Calculated properties

| Compound | Symmetry | System | Method | Calculated widest gap near the Fermi level [eV] | Calculated gap between filled and empty levels [eV] | Net spin moment of the cell [μB] | Largest spin moment on one atom [μB] | experiment |
|---|---|---|---|---|---|---|---|---|
| RbAuCl4 | C2/c | Cd substituting for Au, 1 in 6 | hybrid DFT (HSE06) | 2.183 | 1.108 | 1 | 0.208 | undoped RbAuCl4 (layered ABX4 type, monoclinic, C2/c): optical gap 2.37 eV (powder absorption spectroscopy) |